Crystal, Symmetry, Case, Method, Remark, Result, measured
ScCoSn4, Fmmm, "Fe substituting for Co, 1 in 4", r²SCAN, doubtful, spin polarisation near the Fermi level 0.64 %; net spin moment of the cell 0.909 μB; largest spin moment on one atom 2.319 μB, -
Ru₂PtNiAl₄, P4mm, "Mn-on-Ru substitution (MnRu) (14-fold site), substitution level 1/8", GGA-PBEsol, -, spin polarisation near the Fermi level -9.06 %; largest spin moment on one atom 2.760 μB, -
Sc₅CoAg₄, P4/mmm, "(110) face, d_slab = 6.9 Å", r²SCAN+rVV10, doubtful, spin polarisation near the Fermi level 17.69 %, -
Sr₂RuNbO₆, Fm3̄m, "Pd-on-Ru substitution (PdRu), substitution level 1/4", rSCAN, "doubtful: a missing or small moment may come from starting with too little spin, or none", spin polarisation near the Fermi level -64.11 %; net spin moment of the cell 2.944 μB; largest spin moment on one atom 0.798 μB, -
MgIn2VO6, R3, "neutral O vacancy (4-fold site), 40-atom cell", r²SCAN, -, spin polarisation near the Fermi level 99.69 %; net spin moment of the cell 4 μB; largest spin moment on one atom 0.844 μB, -
MoCoSi, F4̄3m, -, GGA-PBEsol, -, spin polarisation near the Fermi level 17.94 %; largest spin moment on one atom 0.332 μB, -
Pd₄Ni, I4/mmm, "(101) face, d_slab = 8.1 Å", GGA-PBEsol, -, spin polarisation near the Fermi level -47.27 %, -
Cu₂Ti₃CrS₈, R3̄m, "neutral Cr antisite on the Ti site (CrTi), 28-atom simulation cell", GGA-PBEsol, not the ground state; doubtful, spin polarisation near the Fermi level 1.89 %; net spin moment of the cell 8.389 μB, -
Fe₃Pt₄Ni₂, C2/m, "(100) face, d_slab = 7.8 Å", AM05, doubtful, spin polarisation near the Fermi level -54.16 %, -
NaCl-type gadolinium bismuthide, -, -, MS-B86bl, doubtful, spin polarisation near the Fermi level 22.55 %, -
Ti₄Pd₅Zn, P4/mmm, "Ni-on-Pd substitution (NiPd) (site 3 of 3), substitution level 1/20", GGA-PBEsol, doubtful, spin polarisation near the Fermi level 0.00 %; net spin moment of the cell 1.886 μB, -
TaW3Se7Te, P3m1, "Mo substituting for W (site 1 of 3), 8.33% Mo", rVV10, -, spin polarisation near the Fermi level -2.64 %; net spin moment of the cell 2.41 μB; largest spin moment on one atom 0.269 μB, -
MnAu3, -, "(100) film, about 8 Å thick", GGA-PBEsol, -, spin polarisation near the Fermi level -29.45 %; largest spin moment on one atom 4.240 μB, -
InFeF₃, Pm3̄m, "Pb-on-In substitution (PbIn), substitution level 1/8", r²SCAN+rVV10, -, spin polarisation near the Fermi level -97.87 %; net spin moment of the cell 31 μB; largest spin moment on one atom 3.513 μB, -
TiAu₃Zn₂, P4/mmm, "(110) face, d_slab = 10.8 Å", GGA-PBEsol, doubtful, spin polarisation near the Fermi level 4.04 %, -
D019 Ti₃Sn, P6₃/mmc, "Mn-on-Sn substitution (MnSn), Mn doping level: 16.7%", HSE, -, spin polarisation near the Fermi level 5.20 %; net spin moment of the cell 4.607 μB; largest spin moment on one atom 4.284 μB, -
Hf₃FeRh₂, P4/mmm, "(110) face, d_slab = 8.8 Å", r²SCAN, -, spin polarisation near the Fermi level -6.23 %, -
UPtGa₅, P4/mmm, -, WC, not the ground state; doubtful, spin polarisation near the Fermi level 40.39 %; largest spin moment on one atom 0.877 μB, "ordered moment 0.25 μB (tetragonal, for U)"
Ta₅Mn₄Rh, P4/mmm, "(101) face, d_slab = 11.8 Å", r²SCAN, -, spin polarisation near the Fermi level -2.69 %, -
Co₃Pt₂Al, -, "slab model of the (110) surface, ~8 Å thick ({110} of the parent tetragonal lattice), outermost Al replaced by Mn", r²SCAN, -, spin polarisation near the Fermi level -28.39 %; largest spin moment on one atom 3.773 μB, -
B2 VRu, -, "Mn-on-vanadium substitution (Mn_V), Mn doping level: 6.25%", r²SCAN+rVV10, -, spin polarisation near the Fermi level 54.43 %; net spin moment of the cell 14.92 μB; largest spin moment on one atom 3.856 μB, -
rutile vanadium dioxide, P4₂/mnm, "Se-on-O substitution (Se_O), substitution level 1/16", mBEEF, doubtful: the cell may not be fully relaxed, spin polarisation near the Fermi level 95.29 %, -
Co₂Pd₂Ni₃, R3m, "Rh-on-Co substitution (RhCo) (next to 6 Co, 3 Ni and 3 Pd), Rh doping level: 25%", BEEF-vdW, -, spin polarisation near the Fermi level -55.38 %; net spin moment of the cell 10.77 μB; largest spin moment on one atom 1.859 μB, -
CuCr2O4, I41/amd, -, r²SCAN, -, spin polarisation near the Fermi level 99.77 %; largest spin moment on one atom 2.467 μB, "ordered moment 2.61 μB (for Cr, the total of its ferrimagnetic and antiferromagnetic components, at 2 K, by neutron diffraction, on a powder)"
Ca₆FeN₅, P6₃/mcm, "neutral Fe antisite on the Ca site (FeCa), 24-atom simulation cell", r²SCAN, -, spin polarisation near the Fermi level 92.32 %; net spin moment of the cell 10 μB; largest spin moment on one atom 3.122 μB, -
TaSnPtS₆, P1, "vanadium-on-Ta substitution, substitution level 1/4", optB88-vdW, -, spin polarisation near the Fermi level 9.70 %; net spin moment of the cell 2.755 μB; largest spin moment on one atom 1.977 μB, -
VCr₈, I4/mmm, "(100) face, d_slab = 4.2 Å", r²SCAN+rVV10, doubtful, spin polarisation near the Fermi level -18.34 %; largest spin moment on one atom 3.597 μB, -
vanadium(III) sulfide, R3̄c, "(112̄0) face, d_slab = 8.4 Å", r²SCAN, -, spin polarisation near the Fermi level 99.95 %; largest spin moment on one atom 1.997 μB, -
Ta₂Co₃Au₂, R3̄m, "neutral Au vacancy (VAu), 28-atom simulation cell", r²SCAN+rVV10, doubtful, spin polarisation near the Fermi level -2.08 %; net spin moment of the cell 6.933 μB; largest spin moment on one atom 1.653 μB, -
Zr₄Co₇Ge₆, Im3̄m, "Mn-on-Zr substitution (MnZr), Mn doping level: 25%", r²SCAN, -, spin polarisation near the Fermi level 2.49 %; largest spin moment on one atom 4.015 μB, -
GdPt2Ge2, P4/nmm, "(100) surface, 6.4 Å film", GGA-PBEsol, doubtful, spin polarisation near the Fermi level -26.60 %, -
ScHfRuCo, F4̄3m, "Ni-on-Co substitution (NiCo), substitution level 1/8", r²SCAN+rVV10, -, spin polarisation near the Fermi level 28.02 %; largest spin moment on one atom 1.181 μB, -